First-principles data

We ran LAK on IrRu7 (Fm-3m) (+2.25% shear strain between [110] and [001]) and found that its electronic density of states near the Fermi level (within about 0.2 eV) is 0.965 states/eV per atom.
When Al2TeSe (P-6m2, no. 187) is calculated with PBEsol+D3, the calculated Eg is 0.9 eV.
We ran hybrid DFT (HSE06) on Mg2PbZnTe4 (Pm) and found that its calculated min. direct gap is 2.102 eV and its median photon energy hν for optical transitions is 4.705 eV.
We ran MACE-MPA-0 (machine-learned potential) on Hf4CO (Cmmm, no. 65) and found that its volume is 16 Å3/atom.
We ran LDA (VWN) on Pb5Ge2Sn3 (Imm2, no. 44) and found that its calculated Eg is 0.0 eV.
When 2H-WS2 (+1.2% shear strain between [11-20] and [1-100]) is calculated with rev-vdW-DF2 (remark: doubtful), the effective mass of electrons is 0.53 m_e.
We ran Stillinger-Weber (force field) on Hg3Cd4Se3Te4 (R3m, no. 160) and found that its elastic modulus C44 is 18.25 GPa, its isotropic Poisson ratio (VRH) is 0.309, its polycrystalline longitudinal sound velocity is 3.277 km/s, its polycrystalline shear wave velocity is 1.721 km/s and its Debye temperature from elastic wave velocities is 182.2 K.
When Mg2Ti2Ir2InAl (P-4m2) is calculated with WC, the harmonic mean of the directional hole effective masses is 0.686 m_e.
We ran hybrid DFT (HSE06) on Cd3Hg2S3Te2 (I-4m2) (+2.4% uniaxial strain along [001]) and found that its average transverse strain is -0.953 %.
We ran PET-MAD-S 1.6+D3(BJ) (machine-learned potential) on hexagonal La2O3 (P-3m1, no. 164) (+4.5% shear strain between [1-100] and [0001]) and found that its energy difference ΔE with respect to the unstrained lattice is 5.851 meV/atom and its shear component of the stress tensor is 2.616 GPa.
When VKSe2 (P6_3/mmc, no. 194) is calculated with DFT (LDA), the calculated min. direct gap is 0.712 eV.
We ran hybrid DFT (HSE06) on Ni2ZrHfSi4 (P4mm, no. 99) (at 6 GPa) and found that its volume is 14 Å3/atom.
When NiCo6Ge2Si2 (P3m1, no. 156) is calculated with DFT (r2SCAN), the heat of formation is -0.2 eV/atom.
When SmPdGe (Cmcm) is calculated with DFT-PBEsol, the electronic density of states near the Fermi level (within about 0.4 eV) is 2.825 states/eV per atom and the highest spin moment of any atom is 5.524 Bohr magnetons.
We ran GFN1-xTB (tight binding) on HgPb3Te4 (P1, no. 1) (P1 order with 46% unlike pairs) (remark: doubtful) and found that its polycrystalline shear wave velocity is 2.159 km/s and its Debye temperature from elastic wave velocities is 231.9 K.
When Zn2Rh3Ba (P6/mmm, no. 191) (-3.6% biaxial strain in the (0001) plane, other dimensions held) is calculated with OFR2 (remark: doubtful: the average over energy may be far from the value at the Fermi level itself, and can even change the other way), the electronic density of states near the Fermi level (within about 0.2 eV) is 1.005 states/eV per atom.
We ran SevenNet-0 (machine-learned potential) on Hg5S3Se2 (Cm, no. 8) and found that its heat of formation is -0.2 eV/atom.
When Ni3AgSb2Bi (Cm, no. 8) (+1.5% uniaxial strain along [001]) is calculated with DFT (r2SCAN), the volume is 18 Å3/atom.
We ran BEEF-vdW on Au6MnTi (P4/mmm, no. 123) and found that its electronic density of states near the Fermi level (within about 0.2 eV) is 0.795 states/eV per atom, its DOS spin polarization near EF is 11.70 % and its highest spin moment of any atom is 4.235 Bohr magnetons.
When Al5CuTi4 (P4/mmm, no. 123) is calculated with hybrid DFT (HSE06), the calculated Eg is 0.0 eV.
We ran r2SCAN-L on Cr3Ge (Fm-3m, no. 225) (remark: doubtful: it includes the strain energy of another functional's geometry) and found that its heat of formation is 0.1 eV/atom.
When MoW4Ta2 (R-3m, no. 166) (+2.4% uniaxial strain along [0001], other dimensions held) is calculated with SCAN+rVV10, the electronic density of states near the Fermi level (within about 0.2 eV) is 0.366 states/eV per atom.
We ran DFT (r2SCAN) on Pb6STe5 (C2/m) (+1% biaxial strain in the (010) plane) and found that its calculated Eg is 0.9 eV.
When N (Immm, no. 71) (at 1.5 GPa) is calculated with MS0, the calculated Eg is 7.8 eV. In the lab, N2 (Pa-3) shows an optical gap of 8.5 eV (film, 6 K, VUV absorption).